Computed values

| compound | symmetry | experiment | method | result |
|---|---|---|---|---|
| Cu2VN2Br | P-6m2 | - | r²SCAN | total magnetic moment per atom 0.14 μB/atom |
| SiO2 | I41/amd | SiO2 (P42/mnm): optical gap = 8.75 eV (single crystal, 290 K, optical absorption threshold) | PBEsol | calculated Eg (direct) 6.568 eV |